{"compound": "Hf₂N₂O", "space_group": "P1̄", "method": "LDA", "remark": "doubtful: it includes the strain energy of another functional's geometry", "ΔH_f [eV atom⁻¹]": -2.51}
{"compound": "Au₂In", "space_group": "I4/mmm", "method": "r²SCAN", "density of electronic states g(E) within roughly 0.2 eV on either side of the Fermi level [states/eV per atom]": 0.311}
{"compound": "Sb₂Se₃", "system": "free-standing 2D crystal, +1% in-plane biaxial strain", "method": "GGA-PBE", "mean distance to the closest neighbouring atom [Å]": 2.699, "vertical height h between the lowest and highest atoms [Å]": 5.782, "smallest first-neighbour distance of antimony [Å]": 2.605, "first-shell Sb bond distance (max.) [Å]": 3.125}
{"compound": "In₆GaAlN₈", "space_group": "P3m1", "system": "uniaxial strain ∥ [0001]: -4.5%, transverse dimensions constant", "method": "HSE06@PBE", "calculated minimum vertical band gap [eV]": 1.562}
{"compound": "HfNCl", "space_group": "R-3m", "method": "LDA", "m_e* [m₀]": 0.97}
{"compound": "LiI", "space_group": "P63mc", "method": "WC", "volume [Å³ per atom]": 32.0, "lab value": "LiI (Fm-3m): volume 27.00 Å³/atom (diffraction)"}
{"compound": "Cd₆ZnSTe₆", "space_group": "Cm", "system": "biaxial ε_∥ = +1%, (100) plane", "method": "HSE06@PBE", "calculated electronic band gap [eV]": 1.39}
{"compound": "MoSSe", "system": "sheet", "method": "PBE0@PBE", "remark": "doubtful", "conduction band minimum below the vacuum level [eV]": 2.88}
{"compound": "Ti2GaAl", "space_group": "Cmmm", "system": "+0.75% uniaxial strain along [010]", "method": "PET-OMat-S (machine-learned potential)", "softest optical mode frequency at q = 0 (negative if unstable) [1/cm]": 128.1}
{"compound": "ordered AlP₀.₅As₀.₅", "space_group": "R3m", "system": "+1.5% axial strain in the [0001] direction", "method": "GFN1-xTB (tight binding)", "volume [Å³ per atom]": 21.6}
{"compound": "MgCu₃O₄", "space_group": "Amm2", "method": "rev-vdW-DF2", "ΔH_f [eV atom⁻¹]": -1.10}
{"compound": "ZrWN₂", "space_group": "P4/mmm", "method": "GGA-PBEsol", "ΔH_f [eV atom⁻¹]": -0.95}
{"compound": "MgO", "space_group": "Fm-3m", "system": "-2.4% uniaxial strain along [111]", "method": "rigid-ion Morse (force field)", "volume [Å³ per atom]": 9.4, "lab value": "unstrained MgO (Fm-3m): volume 9.31 Å³/atom (296 K, diffraction)"}
{"compound": "wurtzite ZnS", "space_group": "P6₃mc", "method": "LDA", "modulus of rigidity (Hill average) [GPa]": 34.46, "E_Hill [GPa]": 91.09, "elastic stiffness constant C11 [GPa]": 133.8, "elastic stiffness constant C12 [GPa]": 65.75, "elastic stiffness constant C13 [GPa]": 52.78, "lab value": "shear modulus 33.3 GPa (single crystal), Young's modulus 87.3 GPa (single crystal), C11 131.2 GPa, C12 59 GPa (single crystal, ultrasonic), C13 50.9 GPa"}
{"compound": "W", "space_group": "P6₃/mmc", "method": "GGA-PBE", "calculated electronic band gap [eV]": 0.00, "lab value": "W (phase not stated): band gap 0 eV (a metal, no gap)"}
{"compound": "ordered Ge₀.₄Si₀.₆", "space_group": "R3̄m", "method": "PET-OMat-S (machine-learned potential)", "volume [Å³ per atom]": 21.6}
{"compound": "cubic pyrochlore Bi₂Ti₂O₇", "method": "LAK", "volume [Å³ per atom]": 12.9}
{"compound": "ordered Sn₀.₅Ge₀.₅Se", "system": "free-standing 2D crystal, uniaxial strain of +2% parallel to the shortest primitive vector, no Poisson relaxation", "method": "LDA", "remark": "doubtful: the k-points may have missed a band edge, or a crossing of bands", "calculated minimum vertical band gap [eV]": 1.246}
{"compound": "NaNbS₂", "space_group": "P6₃/mmc", "method": "r²SCAN", "m_e* [m₀]": 0.61}
{"compound": "AlB₃N₄", "space_group": "Imm2", "system": "at a pressure of 1 GPa", "method": "PBE+D3(BJ)", "first-shell B bond distance (max.) [Å]": 1.567, "(V − V_0)/V_0 [%]": -3.131}
{"compound": "ZrTi₃Si₃Ge", "space_group": "Pm", "system": "biaxial ε_∥ = -0.75%, (010) plane", "method": "GGA-PBEsol", "unit cell dimension a [Å]": 5.040, "length of lattice vector b [Å]": 3.705, "c [Å]": 6.590, "crystal density [g cm⁻³]": 5.286, "mean distance to the closest neighbouring atom [Å]": 2.518, "smallest first-neighbour distance of silicon [Å]": 2.404}
{"compound": "WS₂", "space_group": "P6₃/mmc", "system": "under biaxial strain of +3.6% in the (0001) plane, other dimensions fixed", "method": "GFN1-xTB (tight binding)", "hole effective mass m_h* harmonically averaged over directions [m₀]": 0.594, "energy relative to the unstrained structure [meV/atom]": 31.44, "average in-plane normal stress (+ tensile, − compressive) [GPa]": 7.655, "lab value": "WS2 (single-layer 2H, P63/mmc): hole mass 0.45 m_e (monolayer, doped, 85 K, ARPES)"}
{"compound": "PbFCl-type LaOI", "method": "r²SCAN", "bulk elastic modulus [GPa]": 23}
{"compound": "InBi", "space_group": "P4/nmm", "system": "+2.4% axial strain in the [001] direction", "method": "GGA-PBE", "unit cell dimension a [Å]": 4.928, "c [Å]": 5.209, "crystal density [g cm⁻³]": 8.500, "mean distance to the closest neighbouring atom [Å]": 3.156, "smallest first-neighbour distance of bismuth [Å]": 3.156, "first-shell Bi bond distance (max.) [Å]": 3.156, "lab value": "unstrained InBi (P4/nmm): a = 5.015, c = 4.781 Å"}